First-principles data

Formula & Space group & Theory & Average volume per atom [Å³/atom] & lab value \\
\hline
ilmenite-type magnesium metastannate & R-3 & PBE & 11.7 & - \\
zinc telluride & P6_422 & PBE+D3(BJ) & 25.6 & ZnTe (F-43m): volume 28.22 Å³/atom (diffraction) \\
Bi1 Ga1 N2 & R-3m & PET-MAD-S 1.6 (machine-learned potential) & 12.8 & - \\
ordered Hf0.25Zr0.75O2 & Pmmm & PBEsol & 10.8 & - \\